Computed values

## CdAlBSe4 (I-4, no. 82)
r2SCAN+rVV10 results
V/N: 23.5 Å^3/atom

## Ti4VHTe4 (I4/m, no. 87)
r2SCAN results
V/N: 19.6 Å^3/atom

## ordered Mg0.5Cd0.5F2 (P2/c, no. 13)
r2SCAN results
V/N: 12.6 Å^3/atom

## Sr3Ir4Sn4 (I-43m)
PBE results
V/N: 24.8 Å^3/atom

## ThSb2 (P4/nmm, no. 129)
PBE results
V/N: 29.8 Å^3/atom
measured: volume = 28.97 Å³/atom (diffraction)

## GdBC (P-6m2, no. 187)
PBE results
V/N: 10.9 Å^3/atom

## EuNiIn2 (Cmcm, no. 63)
r2SCAN results
V/N: 22.1 Å^3/atom
measured: volume = 22.41 Å³/atom (diffraction)

## TlBiO2(NO3)2 (P2221, no. 17)
r2SCAN+rVV10 results
V/N: 11.8 Å^3/atom

## PbZnF4 (I41/a)
r2SCAN results
V/N: 14.9 Å^3/atom

## Pd3ThTe4 (Pm-3n, no. 223)
r2SCAN+rVV10 results
V/N: 26.1 Å^3/atom

## AgAuBe68 (P3, no. 143)
r2SCAN results
V/N: 8.3 Å^3/atom

## Sc2Co3Cu (R-3m, no. 166)
r2SCAN results
V/N: 14.0 Å^3/atom

## ScAlO3 (R3c, no. 161)
r2SCAN+rVV10 results
V/N: 9.7 Å^3/atom
measured: ScAlO3 (Pnma): volume = 9.30 Å³/atom (293 K, diffraction)

## Ni2SbTe2 (P63/mmc)
r2SCAN results
V/N: 21.7 Å^3/atom
measured: volume = 20.63 Å³/atom (diffraction)

## PrYCo2I (P-6m2, no. 187)
PBEsol results
V/N: 22.6 Å^3/atom

## Fe3AlC (R-3m, no. 166)
r2SCAN results
V/N: 11.1 Å^3/atom